Simulation summary

Sb3InTe6 (No. 166), R-3m-type order, 0% pairs of dissimilar atoms by N12 => calculated bandgap 0.0 eV
C7H5P (Pc) by HSE06+D3 => calculated bandgap 3.8 eV
Cu2GeP2 (I-42d) by revTPSS => calculated bandgap 0.0 eV
C13H12N2O2 (P-1), +2.4% biaxial strain in the (001) plane, other dimensions held by RS-DDH => calculated bandgap 5.5 eV
C5H11NO2 (No. 14), at 6 GPa by MGGAC => calculated bandgap 6.7 eV
W-Nb-Ni compound W2Nb3Ni (No. 47), using the W2Mo3Ni cell parameters by WC => calculated bandgap 0.0 eV
CF5NS2 (P-1), at 1.5 GPa by PBEsol+D3 => calculated bandgap 2.5 eV
double perovskite Ba2CuOsO6, (001) biaxial strain, ε = -4.5% by DFT-PBEsol => calculated bandgap 0.0 eV
langasite-type La3Ga5SnO14, (0001) biaxial strain, ε = -3% by r²SCAN+rVV10 => calculated bandgap 4.2 eV; vs lab value: unstrained La3Ga5SnO14 (langasite family, P321): band gap 4.6 eV
infinite-layer LaNiO2, +0.8% strain applied along the [001] axis by HISS => calculated bandgap 0.0 eV
Sr6TeS4Se (No. 12), at 0.5 GPa by DFT-HSE06 => calculated bandgap 2.9 eV
TiSn3Se8 (titanium tin selenide), two-dimensional crystal, uniaxially strained in-plane by -0.75%, normal to a shortest lattice vector by DFT-HSE06 => calculated bandgap 0.6 eV
wurtzite indium phosphide, +1.5% shear, axes [0001] and [1-100] by RS-DDH => calculated bandgap 1.2 eV; vs lab value: InP (P63mc): band gap 1.42 eV (nanostructure, 300 K, photoluminescence)
In3Al2P3As2 (No. 160) by DFT-HSE06 => calculated bandgap 1.5 eV
Pb2Ti4O9F2 (No. 12), (010) biaxial strain, ε = -2% by GLLB-SC => calculated bandgap 4.1 eV; vs lab value: unstrained Pb2Ti4O9F2 (C2/m): band gap 3.0 eV (powder, UV-visible diffuse reflectance)
C5H10N10O2 (No. 2), at 0.5 GPa by DD-RSH-CAM => calculated bandgap 7.1 eV
Pb2AlTaO6 (P4/mmm), P4/mmm order with 33% unlike pairs by DFT-PBEsol => calculated bandgap 1.4 eV
Cd7HgS6Se2 (No. 156) by HSEsol => calculated bandgap 1.1 eV
Ba3Sc2ZrO9 (barium scandium zirconium oxide) (No. 164) by TM => calculated bandgap 0.0 eV
Cu2ZnGeTe4 (No. 40), +0.75% strain applied along the [010] axis by DFT-r2SCAN => calculated bandgap 0.0 eV
CoNi4Cu4In3 (P3m1), at 3 GPa by DFT-HSE06 => calculated bandgap 0.0 eV
Pb3Si13 (R3m), at 2 GPa by v2-sregTM => calculated bandgap 0.0 eV
Cu2SnSiH12 (No. 2) by LDA+U => calculated bandgap 0.0 eV
LiHTe (No. 26), under biaxial strain of +2.25% in the (100) plane, other dimensions fixed by HSE06@PBE => calculated bandgap 2.8 eV